With MACE-MPA-0+D3(BJ) (machine-learned potential), we obtain for CdI2-type SiS$_2$ a volume per atom of 18.1 Å^3/atom. Experimentally, SiS2 (I-42d) has a volume of 21.34 Å³/atom (diffraction).
Calculations on ScNbO$_4$ [#88] with MACE-MPA-0 (machine-learned potential) yield a volume per atom of 11.4 Å^3/atom.
Calculations on BaY [#187] with HSE06 hybrid DFT yield a volume per atom of 43.8 Å^3/atom.
With HSE06 hybrid DFT, we obtain for HfCu3 [Pm-3m] a volume per atom of 15.1 Å^3/atom.
With SOGGA11, we obtain for Ag$_2$ZnGa [#119] a volume per atom of 17.5 Å^3/atom.
With MACE-MPA-0 (machine-learned potential), we obtain for P$_2$O$_2$S [#164] (remark: doubtful: it relaxed to a cell whose proportions differ from the given one's by over 8%) a volume per atom of 14.1 Å^3/atom.
With r2SCAN meta-GGA, we obtain for InGaZnO4 [R3m] (-2% biaxial strain in the (0001) plane) a volume per atom of 11.5 Å^3/atom.
Calculations on perovskite BaSnO$_3$ with rigid-ion Morse (force field) yield a volume per atom of 14.0 Å^3/atom. Measurements on it find a volume of 13.87 Å³/atom (diffraction).
With r2SCAN+D3(BJ), we obtain for β-BeO a volume per atom of 7.0 Å^3/atom. Measurements on BeO (P42/mnm) find a volume of 6.97 Å³/atom (diffraction).
Calculations on GdVO$_4$ [#141] with PBE0 yield a volume per atom of 13.7 Å^3/atom. Experimentally, it has a volume of 13.63 Å³/atom (diffraction).
Calculations on ordered Hg$_{0.5}$Mg$_{0.5}$Se [#26] with DFT (PBEsol) yield a volume per atom of 27.4 Å^3/atom.
Calculations on BaGaSiF [#129] with PET-MAD-S 1.6 (machine-learned potential) yield a volume per atom of 21.9 Å^3/atom.